First-principles data

GGA-PBEsol run on Zr3CN2 [#139] finished: DOS within ~0.2 eV of E_F = 0.274 states/eV per atom
MACE-MPA-0 (machine-learned potential) run on ScNbCo2Sb2 [#160], point defect Lu_Sc, 1 in 4 finished: substitutional energy = 0.25 eV
GGA-PBEsol run on ordered Si0.5Ge0.25Sn0.25 [#115], neutral point defect Ge_Si, 32-atom cell finished: average displacement of first-nearest-neighbor atoms away from the defect site = 0.037 Å, maximum change in position of a host atom = 0.038 Å
B3LYP run on ordered WSe0.5Te1.5 [#156], point defect Ta_W (next to 3 Se and 3 Te), 25% Ta (remark: doubtful: the moment doesn't fit the electron count, so bands are partly filled on this k-mesh) finished: computed energy gap between occupied and unoccupied states = 0.000 eV, total spin moment per cell = 0.521 μB, largest on-site spin moment = 0.336 μB
LDA run on WVS4 [P-6m2], Br substituting for S (next to 3 V), 25% Br (remark: doubtful) finished: DOS within ~0.4 eV of E_F = 0.128 states/eV per atom
LDA run on BN [#187], freestanding sheet, 2 layers finished: computed band gap = 4.29 eV; vs experiment: BN (P-6m2): optical gap = 5.83 eV (film, 1 layer, UV-vis absorption)
PBE+D3(BJ) run on ordered W0.5Mo0.5Se2 [#187], vanadium-for-Mo substitution, under -1.6% of biaxial strain in the (0001) plane, 1 in 4 (remark: doubtful: the moment doesn't fit the electron count, so bands are partly filled on this k-mesh) finished: total spin moment per cell = 0.522 μB, largest on-site spin moment = 0.197 μB
GLLB-SC run on β-Si3N4 finished: computed direct band gap = 7.277 eV; vs experiment: Si3N4 (cubic spinel, Fd-3m): band gap = 4.8 eV (powder, soft X-ray absorption and emission spectroscopy)